Calculated properties

## Al3 As4 In3 P2 (Cm, #8), (010) plane strained biaxially by -0.8%
PET-OMat-S (machine-learned potential) results
volume per atom: 25.1 A^3/atom

## hcp Ru (P63/mmc), -1.6% biaxial strain in the (10-10) plane
PET-OMat-S (machine-learned potential) results
volume per atom: 13.5 A^3/atom
observed: unstrained Ru (P63/mmc): volume 13.57 Å³/atom (diffraction)

## Ba1 O6 Pb1 Ti2 (P4/mmm, #123)
PET-OMAD-S (machine-learned potential) results
volume per atom: 12.3 A^3/atom

## WSTe (P-6m2)
PBE+D3(BJ) results
volume per atom: 20.5 A^3/atom

## HfTe2 (P-3m1)
rev-vdW-DF2 results
volume per atom: 30.7 A^3/atom

## ordered Al0.75Ga0.25N (P3m1, #156)
PBE results
volume per atom: 10.9 A^3/atom

## ordered Ta0.5Nb0.5As0.5P0.5 (Imm2, #44), (001) plane strained biaxially by -3%
LDA results
volume per atom: 15.7 A^3/atom

## Br2 Cs1 I1 Sn1 (Amm2, #38), -1% [001] uniaxial strain
PET-MAD-S 1.6 (machine-learned potential) results
volume per atom: 42.1 A^3/atom

## Ni2GeSi (P21), -2.4% biaxial strain in the (001) plane
PBEsol results
volume per atom: 11.8 A^3/atom

## ordered KTa0.5Nb0.5O3 (R3m, #160)
SevenNet-0 (machine-learned potential) results
volume per atom: 13.4 A^3/atom

## Mo3Nb3Al2C4 (P-3m1)
PBE results
volume per atom: 13.0 A^3/atom

## TiSi3O8 (P3m1), +1.2% uniaxial strain along [1-100]
rigid-ion Morse (force field) results
volume per atom: 18.6 A^3/atom

## Mo1 S8 Ta2 Ti1 (Pmm2, #25), (010) plane strained biaxially by +1%
r2SCAN+D3(BJ) results
volume per atom: 19.3 A^3/atom

## ordered In0.25Ga0.75Te (P3m1, #156)
PBE+D3(BJ) results
volume per atom: 31.1 A^3/atom

## Br1 I2 Pb1 Tl1 (P4/mmm, #123), at a pressure of 6 GPa
BLYP results
volume per atom: 41.2 A^3/atom

## Sr2HfSnO6 (C2/m), at 1.5 GPa
PBE results
volume per atom: 13.7 A^3/atom